1. diamond cubic Si (space group Fd-3m): PBE volume 20 Å³ per atom [experiment: volume = 20.02 Å³/atom (diffraction)]
2. Mo6NiS8 (space group R-3, #148), external pressure of 12 GPa: PET-OMat-S (machine-learned potential) volume 16 Å³ per atom
3. EuPt4Sn4 (space group P63/mmc): PBE+U volume 23 Å³ per atom
4. Al3P2As (space group P3m1, #156), (0001) plane strained biaxially by +0.8%: PBE volume 22 Å³ per atom
5. CdI2-type platinum diselenide, (0001) plane strained biaxially by +2.4%: vdW-DF-C09 volume 21 Å³ per atom [experiment: unstrained PtSe2 (P-3m1): volume = 20.18 Å³/atom (diffraction)]
6. Ga3AlP2As2 (space group Pm, #6), (001) plane strained biaxially by -1.6%: GFN1-xTB (tight binding) volume 22 Å³ per atom
7. rock-salt YBi (space group Fm-3m): r²SCAN volume 32 Å³ per atom
8. CrTiCAs (space group R3m, #160): PW91 volume 13 Å³ per atom
9. Sc3InGaN5 (space group R3m, #160): r²SCAN+rVV10 volume 11 Å³ per atom
10. Ta2MoSi6 (space group C222, #21): PBEsol volume 14 Å³ per atom
11. InGa4P5 (space group Imm2): SevenNet-l3i5 (machine-learned potential) volume 22 Å³ per atom
12. Mg2AgCd (space group Fm-3m, #225), external pressure of 2 GPa: WC volume 18 Å³ per atom